r2SCAN+rVV10 gives CoCl₂ (cobalt chloride) (space group P3̄m1) a largest local magnetic moment (spin contribution) of 2.602 μB. Experimentally, CoCl2 (rhombohedral, R-3m) has an ordered moment of 3.1 μB (for Co, neutron diffraction).
PET-MAD-S 1.6 (machine-learned potential) gives TaMo₅N₆ (tantalum molybdenum nitride) (space group C2/m) (+2.4% uniaxial strain along [010]) an E_strained − E_unstrained of 5.054 meV per atom and a stress along the uniaxial loading direction (positive for tension) of 6.705 GPa.
PBE0@PBE gives TlNaF₂ (thallium sodium fluoride) (space group R3̄m) a calculated smallest valence-to-conduction band gap at the same k-point of 4.428 eV.
PET-OMat-S (machine-learned potential) gives GaAlNP (space group R3m) (at 5 GPa) (remark: without LO-TO splitting) a highest Γ-point phonon frequency of 538 cm^-1.
PBE+U gives GdNiHg₂Ga₂ intermetallic (space group Cmcm) an a of 4.390 Å, a b-axis lattice constant of 15.96 Å and a c lattice constant of 6.960 Å.
PBE predicts that HfTa₃O₈ (hafnium tantalum oxide) (space group R3̄) (at 3 GPa) has a density of states within about 0.4 eV of the Fermi energy of 0.652 states/eV per atom.
r2SCAN predicts that VW2 (space group Fmmm) (+1.6% biaxial strain in the (001) plane, other dimensions held) has a density of states within about 0.2 eV of the Fermi energy of 0.559 states/eV per atom and a mean Fermi speed of 6.007 10⁵ m/s.
SevenNet-0 (machine-learned potential) gives TiNb₂TaO₈ (titanium niobium tantalum oxide) (space group Pm) (+1.2% biaxial strain in the (010) plane) a volume per atom of 12.0 Å3/atom.
rev-vdW-DF2 predicts that tungstenite (WS₂) (space group P6₃/mmc) has a lowest q = 0 optical phonon frequency ν_opt (minus sign if imaginary) of 27.35 cm^-1.
LDA predicts that rhombohedral SbI₃ has a calculated smallest valence-to-conduction band gap at the same k-point of 1.979 eV. Measurements on it find a band gap of 2.3 eV.
PBE predicts that Pb₃Si₄C₅Ge₂ (space group Cm) (on the lattice of Sn3Si4C5Ge2) has a density of states within about 0.4 eV of the Fermi energy of 0.259 states/eV per atom.
Stillinger-Weber (force field) gives Cd₅SSe₄ (space group R3m) a bulk elastic modulus of 55 GPa.
PBE+D3(BJ) predicts that Li₂AuF₅ (lithium gold fluoride) (space group Cmcm) has a calculated smallest valence-to-conduction band gap at the same k-point of 1.411 eV.
PBEsol gives SrCaTi₂O₆ (strontium calcium titanium oxide) (space group P4/mmm) an a of 5.474 Å, a c lattice constant of 3.869 Å, a volumetric mass density of 4.575 g/cm3 and a nearest-neighbor distance averaged over all atoms of 2.094 Å.
HSE06 gives VFeTiO₅ (vanadium iron titanium oxide) (space group Cm) a calculated smallest valence-to-conduction band gap at the same k-point of 1.921 eV and a largest local magnetic moment (spin contribution) of 3.726 μB.
PET-OMat-S (machine-learned potential) gives Ba3NAs (space group Pm-3m) (-0.5% uniaxial strain along [111]) a volume per atom of 33.0 Å3/atom.
GW (G0W0 from PBE) gives ZB InP a calculated smallest valence-to-conduction band gap at the same k-point of 1.300 eV. Measurements on InP (F-43m) find a band gap of 1.35 eV (300 K).
r2SCAN gives a 2D form of Ge₂S₃Se a directionally averaged hole effective mass (harmonic mean) of 0.355 m0.
SCAN gives enargite Cu₃AsS₄ (+1.6% biaxial strain in the (001) plane, other dimensions held) (remark: doubtful: the gap is so narrow that the bands may be crossed or inverted) a calculated VBM–CBM gap of 0.04 eV. Measurements on unstrained Cu3AsS4 (Pmn21) find a band gap of 1.28 eV (powder, diffuse reflectance absorption edge).
PBE predicts that Pb₂Cd₂SeTe₃ (space group Pmmm) (remark: doubtful) has a density of states within about 0.2 eV of the Fermi energy of 0.210 states/eV per atom.
LDA predicts that HfZrS₃Se (space group P3m1) (remark: doubtful: it includes the strain energy of another functional's geometry) has a heat of formation of -1.61 eV atom⁻¹.
GFN1-xTB (tight binding) gives SnSi4C5 (space group I-4m2) (+1.5% biaxial strain in the (001) plane) a volume per atom of 11.8 Å3/atom.
PBEsol gives Sr₂RuSnO₆ (strontium ruthenium tin oxide) (space group P4/mmm) a heat of formation of -2.07 eV atom⁻¹.
SevenNet-l3i5 (machine-learned potential) gives ZrNbN2 (space group P-6m2) (-1.5% biaxial strain in the (0001) plane) a lowest q = 0 optical phonon frequency ν_opt (minus sign if imaginary) of 160.3 cm^-1.